First-principles data

We ran SevenNet-0 (machine-learned potential) on Pt₇Ni₄ (P-1) and found that its B_0 is 238 GPa.
We ran EAM (force field) on Cu₈TiPt₂ (Cm) and found that its B_0 is 132 GPa.
When MnFe₈ (I4/mmm) is calculated with DFT (PBEsol), the B_0 is 230 GPa.
We ran PET-OMat-S+D3(BJ) (machine-learned potential) on Ga₈Se₃S₅ (Cm) and found that its B_0 is 34 GPa.
We ran PET-MAD-S 1.6 (machine-learned potential) on YScPd₂ (P4/mmm) and found that its B_0 is 86 GPa.
When TaW₄Mo₅ (P4/mmm) is calculated with PET-MAD-S 1.6 (machine-learned potential), the B_0 is 212 GPa.
When MgHgZnCdS₄ (Pm) is calculated with MACE-MPA-0 (machine-learned potential), the B_0 is 55 GPa.
When NaGaSe₂ (I-42d) is calculated with DFT (PBEsol), the B_0 is 28 GPa.
We ran HSE06 hybrid DFT on CsCuCdSe2 (Cmme) and found that its B_0 is 17 GPa.
When MoRhCo₂ (P3m1) is calculated with SevenNet-l3i5 (machine-learned potential), the B_0 is 253 GPa.
We ran SevenNet-0 (machine-learned potential) on Cs₃Tl₂GaO₆ (C2/m) and found that its B_0 is 71 GPa.
When LaLuO2Bi2S4 (Imma) is calculated with SevenNet-0+D3(BJ) (machine-learned potential), the B_0 is 74 GPa.
When Al₂GeTe (I-42d) is calculated with DFT (PBEsol), the B_0 is 54 GPa.
We ran DFT (PBEsol) on NaLiBeGeSe₄ (I-4) and found that its B_0 is 36 GPa.
When Ga2SiS (I-42d) is calculated with DFT (PBEsol), the B_0 is 67 GPa.
We ran DFT (PBEsol) on MnPd₄Al₅ (P4/mmm) and found that its B_0 is 170 GPa.
We ran HSE06 hybrid DFT on Nb₂NiSi₂ (Immm) and found that its B_0 is 220 GPa.
We ran PET-MAD-S 1.6 (machine-learned potential) on Hf₃Zn₂ (P4/mmm) and found that its B_0 is 110 GPa.
When GeSb₃ (R-3m) is calculated with PET-OMat-S (machine-learned potential), the B_0 is 36 GPa.
When YTi₃O₆ (R3) is calculated with DFT (PBEsol), the B_0 is 199 GPa.
We ran MACE-MPA-0+D3(BJ) (machine-learned potential) on TiGeN₂O (Cc) and found that its B_0 is 38 GPa.
We ran r2SCAN meta-GGA on AcLaTl₂Se₄ (P2/m) and found that its B_0 is 37 GPa.
We ran SevenNet-l3i5 (machine-learned potential) on In₄GaAs₄Sb (Imm2) and found that its B_0 is 47 GPa.
We ran MACE-MPA-0 (machine-learned potential) on Y₆AsSb₅ (C2/m) and found that its B_0 is 60 GPa.
When KNa2Au3As2 (R-3m) is calculated with r2SCAN meta-GGA, the B_0 is 34 GPa.
When gallium monoselenide (GaSe) (Cm) is calculated with rVV10, the B_0 is 31 GPa. When GaSe (P-6m2) is measured, the bulk modulus is 35.5 GPa (synchrotron X-ray diffraction in a diamond anvil cell).
When Ti3Se (I-4) is calculated with SevenNet-l3i5 (machine-learned potential), the B_0 is 109 GPa.
When ScBiO₄ (P2/c) is calculated with MACE-MPA-0+D3(BJ) (machine-learned potential), the B_0 is 144 GPa.
We ran PET-OMat-S (machine-learned potential) on BaAg2VS4 (I222) and found that its B_0 is 38 GPa.
When YSi₂TaO₈ (I-4m2) is calculated with DFT (PBEsol), the B_0 is 216 GPa.
We ran PET-OMAD-S (machine-learned potential) on Pd₄AgSn (C2/m) and found that its B_0 is 161 GPa.
When CuFeSb (P4/nmm) is calculated with PET-OMat-S (machine-learned potential), the B_0 is 92 GPa.